First-principles data

Mn4La5Si4H6 (I4/mmm), transition: Néel by PBE disordered spins, mean field → Néel temperature in the mean-field approximation from disordered local moments 551 K
BiHgO2I (C2/c) by DFT-HSE06 → calculated minimum direct band gap 2.51 eV
NaZnSb (sodium zinc antimonide) (P63mc) by DFT-r2SCAN → calculated minimum direct band gap 0.42 eV
BiAsI2Br4 (P-1) by r2SCAN+D4 → net spin moment 0.00 μB/atom
1T'-TaTe2 (C2/m) by r2SCAN+rVV10 → enthalpy of formation -0.43 eV/atom
GaZn2PN4 (I-42m) by DD-r2SCANH with spin-orbit coupling → smallest vertical gap relative to the band gap E_g, both from DD-r2SCANH 0.48 eV
Sr2CoO3Cl (P4/nmm) by DFT-r2SCAN → V/N 15.7 Å3/atom [measured: volume 15.22 Å³/atom (diffraction)]
cubic pyrochlore Nb2Ca2O7 by DFT-r2SCAN → enthalpy of formation -3.16 eV/atom [measured: Nb2Ca2O7 (P21): formation enthalpy -3346 kJ/mol (298.15 K)]
Zn3Cs2N2S (C2/c) by DFT-r2SCAN → enthalpy of formation -0.39 eV/atom
RaSc2Se4 (radium scandium selenide) (Pnma) by r2SCAN+rVV10 → bulk modulus B 62 GPa
Sc2Re3Fe intermetallic (P63/mmc) by DFT-r2SCAN → enthalpy of formation -0.30 eV/atom
MnVO5P (C2/c) by r2SCAN+U → crystallographic density D_x 4.04 g/cm^3
ZnHfF6 (P312) by DFT-HSE06 → calculated band gap E_g 8.60 eV
WMo2B3 (Cmcm) by DFT-PBE → enthalpy of formation -0.46 eV/atom
VO(OH) (Pc) by r2SCAN+U+rVV10 → max. atomic moment 1.49 μB, magnetic polarization J 0.00 T, FM stabilisation energy against the most favourable competing order -12 meV per magnetic atom
ordered Ba0.5Sr0.5O (P-6m2) by HSEsol → calculated minimum direct band gap 4.22 eV, crystallographic density D_x 5.93 g/cm^3, decomposition energy (negative if stable) 68 meV/atom
YB3C3 (R-3c) by DFT-r2SCAN → V/N 11.4 Å3/atom
GdLuO3 (R-3) by DFT-r2SCAN → max. atomic moment 6.84 μB, magnetic polarization J 0.00 T, FM stabilisation energy against the most favourable competing order -3 meV per magnetic atom
Li3Mn2O4 (P-42c) by DFT-r2SCAN → V/N 10.4 Å3/atom
FeNbSe3 (iron niobium selenide) (P21/m) by r2SCAN+rVV10 → enthalpy of formation -0.73 eV/atom
Cs2GeIF5 (P-6) by DFT-r2SCAN → net spin moment 0.00 μB/atom
LiDy3Rh3 intermetallic (R-3) by DFT-PBE → enthalpy of formation -0.68 eV/atom
EuIr2P (europium iridium phosphide) (R-3m) by DFT-r2SCAN → modulus of rigidity 77 GPa, Young modulus 200 GPa
RbOH·3H2O (Cm) by DFT-r2SCAN → V/N 9.9 Å3/atom
perovskite SrGeO3 by r2SCAN+rVV10 → crystallographic density D_x 6.34 g/cm^3, decomposition energy (negative if stable) 42 meV/atom, energy of cohesion 5.44 eV/atom [measured: SrGeO3 (triclinic, P-1): density 4.47 g/cm³ (direct density measurement)]
BeCsPO4 (Pnma) by DFT-r2SCAN → crystallographic density D_x 3.96 g/cm^3, decomposition energy (negative if stable) -85 meV/atom, energy of cohesion 5.44 eV/atom
ZrF4 (I4/mmm) by PBE0 → calculated band gap E_g 7.65 eV
PbFeO4 (lead iron oxide) (P2/c) by r2SCAN+U → V/N 11.6 Å3/atom
Na2Ag2F9 (Cm) by DFT-r2SCAN → enthalpy of formation -1.68 eV/atom
ZnMnF6 (zinc manganese fluoride) (R-3) by DFT-PBE → calculated minimum direct band gap 2.01 eV
HfCS (P-3m1) by r2SCAN+rVV10 → net spin moment 0.00 μB/atom
K3ScBi2 (Ibam) by DFT-HSE06 → calculated band gap E_g 1.09 eV